First-principles data

PET-OMAD-S+D3(BJ) (machine-learned potential) gives tetragonal CaO$_4$Sn$_2$Zn (space group #107) a volume of 16.6 Å³/atom.
PET-OMAD-S (machine-learned potential) gives monoclinic HfO$_6$Si$_2$ (space group #5) a volume of 15.5 Å³/atom.
GFN1-xTB (tight binding) predicts that monoclinic Al$_7$GaP$_8$ (space group #6) (uniaxial strain ε = +1% along [010]) has a volume of 21.7 Å³/atom.
PBEsol gives cubic Cu$_2$LuY (space group #225) a volume of 19.3 Å³/atom.
PET-OMAD-S+D3(BJ) (machine-learned potential) gives monoclinic AlGa$_2$N$_4$Sc (space group #6) a volume of 11.6 Å³/atom.
PBEsol gives tetragonal Hf$_3$O$_8$Ti (space group #121) (12 GPa) a volume of 10.2 Å³/atom.
rVV10 predicts that tetragonal CdS$_2$Sn (space group #123) has a volume of 23.3 Å³/atom.
GFN1-xTB (tight binding) gives CsCl-type silver bromide a volume of 22.7 Å³/atom. Experiment gives AgBr (Fm-3m) a volume of 24.07 Å³/atom (diffraction).
LDA predicts that MnPBr (space group Pca21) (no spin) has a volume of 15.7 Å³/atom.
r2SCAN gives perovskite RbMnF3 (space group Pm-3m) (+1.6% biaxial strain in the (001) plane) a volume of 15.4 Å³/atom.
PET-OMat-S (machine-learned potential) predicts that RbCl (space group Pm-3m) (+0.5% biaxial strain in the (110) plane) has a volume of 32.3 Å³/atom. Experimentally, unstrained RbCl (Fm-3m) has a volume of 35.60 Å³/atom (diffraction).
rigid-ion Morse (force field) predicts that orthorhombic GeO$_4$Sn (space group #65) (uniaxial strain ε = +0.8% along [100]) has a volume of 10.7 Å³/atom.